Within DFT-HSE06, Ca1 O3 Zr1 in R-3c (remark: doubtful: two programs disagree under PBEsol) is found to have a mean distance to the nearest neighbour of 2.132 Å.
Within r²SCAN-L, O1 Ti6 in P-31m (+2.4% uniaxial strain parallel to [0001]) is found to have a density of states within about 0.2 eV of the Fermi level of 0.794 states/eV per atom, an energy relative to the unstrained cell of 6.274 meV/atom and a uniaxial stress, positive in tension of 5.466 GPa.
In the lab, unstrained TiSi2 (Fddd) shows a volume of 14.14 Å³/atom (diffraction). Within DFT (LDA), C54 TiSi2 in Fddd (+2% biaxial strain parallel to (010)) is found to have a volume of 14 Å³/atom.
Au2 Cl1 Cs2 H1 Rb2 in P2/m was studied in DFT-HSE06, where its density equals 4.297 g/cm³, its mean distance to the nearest neighbour equals 3.381 Å, its lattice constant a equals 8.525 Å, its lattice constant b equals 4.820 Å, its lattice constant c equals 8.672 Å and its β of the conventional cell equals 109.9 °.
Within SevenNet-l3i5 (machine-learned potential), Bi1 Lu1 O4 in C2/c is found to have a volume of 13 Å³/atom.
Within r²SCAN+SOC, Y2IrAgC in P4/mmm is found to have a volume of 19 Å³/atom.
Within DFT-PBEsol, Co5 Ir1 in C2/m is found to have a bulk modulus of 244 GPa.
In experiments on unstrained YVO4 (I41/amd), the static permittivity is 9.9 (polycrystal, microwave dielectric measurement). Within r²SCAN+D3(BJ), scheelite-type YVO4 (-3% biaxial strain parallel to (100)) is found to have a static dielectric constant of 16.
In experiments on N1 Ti1 (Fm-3m), the volume is 9.49 Å³/atom (diffraction). Within r²SCAN-L, N1 Ti1 in R3m is found to have a volume of 10 Å³/atom.
Within PET-OMat-S (machine-learned potential), Al3 Cu4 Ti1 in I4/mmm is found to have a lowest optical phonon at the zone centre (negative if imaginary) of 111.7 cm⁻¹.
Ag1 Al1 Mg1 Ni1 in F-43m was studied in DFT-HSE06, where its lowest optical phonon at the zone centre (negative if imaginary) equals 107.7 cm⁻¹.
P1 Ru1 in Cmcm was studied in PET-OMAD-S (machine-learned potential), where its volume equals 15 Å³/atom.
Within mTASK, Cd1 I4 Li2 in P-42m (+1.2% biaxial strain parallel to (001)) is found to have a calculated band gap of 4.4 eV.
Within r²SCAN+D3(BJ), TeSeO4 in Pmc21 is found to have a calculated band gap of 3.8 eV.
Within DFT-PBEsol, ordered GaP0.25Sb0.75 in P3m1 is found to have a calculated band gap of 0.0 eV.
C4 Si3 Ti1 in P3m1 was studied in DFT-PBEsol, where its elastic constant C13 equals 84.55 GPa, its elastic constant C33 equals 450.5 GPa, its elastic constant C44 equals 36.42 GPa, its Poisson's ratio (Hill average) equals 0.309, its longitudinal speed of sound in a polycrystal equals 9.736 km/s and its transverse speed of sound in a polycrystal equals 5.114 km/s.